First-principles data

At the r²SCAN level, diamond cubic Si (Fd-3m) shows a mean atomic volume of 20.1 Å³/atom. Experiment gives it a volume of 20.02 Å³/atom (diffraction). At the SevenNet-0 (machine-learned potential) level, IrNa4O4 (I4/m) shows a mean atomic volume of 14.2 Å³/atom. At the PBE+D3(BJ) level, Hf2P3I3 (Pm) shows a mean atomic volume of 25.0 Å³/atom. At the SevenNet-l3i5 (machine-learned potential) level, AlCu2Ni (Cmmm) shows a mean atomic volume of 12.2 Å³/atom. At the PBEsol level, Zn2SrGe2 (I4/mmm) (under an applied pressure of 0.5 GPa) shows a mean atomic volume of 19.7 Å³/atom. At the PET-OMAD-S (machine-learned potential) level, AlIn2P2Sb (P3m1) shows a mean atomic volume of 26.3 Å³/atom. At the PBEsol level, Al2Ga (C2/c) (under an applied pressure of 16 GPa) shows a mean atomic volume of 14.4 Å³/atom. According to PET-OMat-S (machine-learned potential), K2NiF4-type SnBa2O4 has a mean atomic volume of 17.1 Å³/atom. Experiment gives it a volume of 16.17 Å³/atom (diffraction). At the Stillinger-Weber (force field) level, ZnCdS2 (P3m1) (P3m1 site ordering, fraction of unlike pairs = 50%) shows a mean atomic volume of 22.2 Å³/atom. According to PBEsol, rhombohedral double perovskite TaBiBa2O6 (+2% axial strain in the [0001] direction) has a mean atomic volume of 15.8 Å³/atom. At the r²SCAN level, BiTaK2O6 (Fm-3m) shows a mean atomic volume of 13.5 Å³/atom. At the rev-vdW-DF2 level, h-BN (P63/mmc) (+1.5% axial strain in the [0001] direction) shows a mean atomic volume of 9.1 Å³/atom. Experiment gives unstrained BN (P63/mmc) a volume of 9.04 Å³/atom (diffraction). At the PBE level, SnNiLaH2 (P63/mmc) (-3% axial strain in the [0001] direction) shows a mean atomic volume of 14.7 Å³/atom. At the MACE-MPA-0 (machine-learned potential) level, zinc-blende GaN (F-43m) shows a mean atomic volume of 11.7 Å³/atom. In experiments on GaN (P63mc), the volume is 11.52 Å³/atom (diffraction). According to PBEsol, SnGe9 (R3m) (-3.6% axial strain in the [1-100] direction) has a mean atomic volume of 23.6 Å³/atom. At the PBEsol level, In (Fm-3m) shows a mean atomic volume of 25.5 Å³/atom. As measured, In (I4/mmm) has a volume of 25.49 Å³/atom (diffraction). According to RPBE, InB6Sb7 (R3m) has a mean atomic volume of 21.9 Å³/atom. According to PBE, BiMnNa (P4/nmm) has a mean atomic volume of 25.7 Å³/atom. According to MACE-MPA-0 (machine-learned potential), BaSnZr2O6 (Pmm2) has a mean atomic volume of 15.4 Å³/atom. According to MACE-MPA-0 (machine-learned potential), Ga3N2As (P3m1) has a mean atomic volume of 15.0 Å³/atom. At the LAK level, VWN2 (Pmm2) shows a mean atomic volume of 9.6 Å³/atom. At the MACE-MPA-0 (machine-learned potential) level, Zr2PbBaO6 (Pmm2) shows a mean atomic volume of 15.3 Å³/atom. At the PET-OMat-S (machine-learned potential) level, ZrPbO3 (Amm2) (under an applied pressure of 6 GPa) shows a mean atomic volume of 14.3 Å³/atom. Experiment gives ZrPbO3 (Amm2) at ambient pressure a volume of 14.36 Å³/atom (diffraction). At the PBE level, Cd2SSe (P3m1) (-1.5% axial strain in the [0001] direction) shows a mean atomic volume of 27.8 Å³/atom.